{"formula": "wurtzite mercuric telluride", "sg": "P63mc", "xc": "DFT-PBEsol", "crystal density [g/cc]": 7.867, "mean distance to the closest neighbouring atom [Å]": 2.821, "unit cell dimension a [Å]": 4.602, "c-axis lattice parameter [Å]": 7.553, "mean Hg-site bond distance (CN = 4) [Å]": 2.823, "expt.": "HgTe (F-43m): density = 8.079 g/cm³ (single crystal, 290 K)"}
{"formula": "Cd3S4Sn", "sg": "P4/mmm", "xc": "DFT-PBEsol", "crystal density [g/cc]": 5.872, "mean distance to the closest neighbouring atom [Å]": 2.688, "unit cell dimension a [Å]": 3.890, "c-axis lattice parameter [Å]": 10.91, "mean S-site bond distance (CN = 6) [Å]": 2.744}
{"formula": "delafossite LaCuO2", "sg": "R-3m", "xc": "DFT-PBEsol", "crystal density [g/cc]": 5.497, "mean distance to the closest neighbouring atom [Å]": 1.950, "unit cell dimension a [Å]": 3.824, "c-axis lattice parameter [Å]": 16.78, "mean La-site bond distance (CN = 6) [Å]": 2.426, "expt.": "a = 3.83, c = 17.1 Å (diffraction)"}
{"formula": "hcp yttrium", "xc": "DFT-PBEsol", "crystal density [g/cc]": 4.737, "mean distance to the closest neighbouring atom [Å]": 3.471, "unit cell dimension a [Å]": 3.597, "c-axis lattice parameter [Å]": 5.561, "mean Y-site bond distance (CN = 12) [Å]": 3.534, "expt.": "density = 4.47 g/cm³ (hcp, 293 K), a = 3.648, c = 5.732 Å (α-Y, Mg type)"}
{"formula": "defect chalcopyrite CdGa2Se4", "sg": "I-4", "xc": "DFT-PBEsol", "crystal density [g/cc]": 5.330, "mean distance to the closest neighbouring atom [Å]": 2.453, "unit cell dimension a [Å]": 5.728, "c-axis lattice parameter [Å]": 10.78, "mean Ga-site bond distance (CN = 4) [Å]": 2.424, "expt.": "density = 5.32 g/cm³ (defect chalcopyrite), a = 5.743, c = 10.756 Å (structure refinement)"}
{"formula": "AlAsNSb", "sg": "R3m", "xc": "DFT-r2SCAN", "crystal density [g/cc]": 4.802, "mean distance to the closest neighbouring atom [Å]": 2.170, "unit cell dimension a [Å]": 4.069, "c-axis lattice parameter [Å]": 17.19, "mean As-site bond distance (CN = 3) [Å]": 2.356}
{"formula": "B33 nickel titanium", "sg": "Cmcm", "xc": "DFT-PBEsol", "crystal density [g/cc]": 6.661, "mean distance to the closest neighbouring atom [Å]": 2.511, "unit cell dimension a [Å]": 2.880, "lattice parameter b [Å]": 9.294, "c-axis lattice parameter [Å]": 3.970, "mean Ti-site bond distance (CN = 7) [Å]": 2.528, "expt.": "TiNi (austenite, Pm-3m): density = 6.45 g/cm³"}
{"formula": "wurtzite zinc sulphide", "case": "initialized in the wurtzite phase", "xc": "DFT-PBEsol", "crystal density [g/cc]": 4.203, "mean distance to the closest neighbouring atom [Å]": 2.320, "unit cell dimension a [Å]": 3.784, "c-axis lattice parameter [Å]": 6.210, "minimum nearest-neighbour distance for Zn [Å]": 2.320, "expt.": "density = 4.09 g/cm³ (wurtzite 2H, X-ray density), a = 3.823, c = 6.256 Å (2H wurtzite, pure end member of linear composition fit)"}
{"formula": "B2 cobalt aluminide", "sg": "Pm-3m", "xc": "DFT-PBEsol", "crystal density [g/cc]": 6.346, "mean distance to the closest neighbouring atom [Å]": 2.444, "unit cell dimension a [Å]": 2.822, "mean Co-site bond distance (CN = 12) [Å]": 2.570, "expt.": "density = 6.14 g/cm³ (B2, from lattice parameters), a = 2.86 Å (CsCl type)"}
{"formula": "δ-CuTi", "sg": "P4/mmm", "xc": "DFT-PBEsol", "crystal density [g/cc]": 6.763, "mean distance to the closest neighbouring atom [Å]": 2.683, "unit cell dimension a [Å]": 2.688, "c-axis lattice parameter [Å]": 3.787, "mean Ti-site bond distance (CN = 12) [Å]": 2.684, "expt.": "a = 3.14, c = 2.856 Å (δ, L1_0); CuTi (amorphous): density = 6.25 g/cm³"}
{"formula": "famatinite-type Ga3InP4", "xc": "DFT-r2SCAN", "crystal density [g/cc]": 4.323, "mean distance to the closest neighbouring atom [Å]": 2.384, "unit cell dimension a [Å]": 5.566, "c-axis lattice parameter [Å]": 11.11, "mean P-site bond distance (CN = 4) [Å]": 2.410}
{"formula": "zinc-blende CdTe", "sg": "F-43m", "case": "+0.8% uniaxial strain along [110]", "xc": "DFT-PBEsol", "crystal density [g/cc]": 5.811, "mean distance to the closest neighbouring atom [Å]": 2.812, "minimum first-shell coordination distance d_min of Cd [Å]": 2.812, "longest center-to-vertex distance in the Cd coordination polyhedron [Å]": 2.815, "average transverse strain [%]": -0.274, "expt.": "unstrained CdTe (cubic, F-43m): density = 5.85 g/cm³"}
{"formula": "ZnO (zinc(II) oxide)", "sg": "F-43m", "case": "-1% (001) biaxial strain", "xc": "DFT-PBEsol", "crystal density [g/cc]": 5.763, "mean distance to the closest neighbouring atom [Å]": 1.968, "minimum first-shell coordination distance d_min of O [Å]": 1.968, "longest center-to-vertex distance in the O coordination polyhedron [Å]": 1.968, "relative change in the (001) interplanar spacing [%]": 1.538, "expt.": "unstrained ZnO (zincite, P63mc): density = 5.61 g/cm³"}
{"formula": "GaSb (gallium antimonide)", "case": "uniaxially strained by +1% along [001]", "xc": "DFT-PBEsol", "crystal density [g/cc]": 5.553, "mean distance to the closest neighbouring atom [Å]": 2.649, "minimum first-shell coordination distance d_min of Ga [Å]": 2.649, "longest center-to-vertex distance in the Ga coordination polyhedron [Å]": 2.649, "average transverse strain [%]": -0.256, "expt.": "unstrained GaSb (zincblende, F-43m): density = 5.6 g/cm³ (300 K)"}
{"formula": "AgCuRuTi", "sg": "P4mm", "xc": "DFT-PBEsol", "crystal density [g/cc]": 9.315, "mean distance to the closest neighbouring atom [Å]": 2.574, "unit cell dimension a [Å]": 3.150, "c-axis lattice parameter [Å]": 5.755, "mean Ru-site bond distance (CN = 12) [Å]": 2.738}
{"formula": "B3GaP4", "sg": "P-43m", "xc": "DFT-PBEsol", "crystal density [g/cc]": 3.476, "mean distance to the closest neighbouring atom [Å]": 2.042, "unit cell dimension a [Å]": 4.762, "mean B–neighbor distance (4 nearest neighbors) [Å]": 2.017, "mean Ga–neighbor distance (4 nearest neighbors) [Å]": 2.211}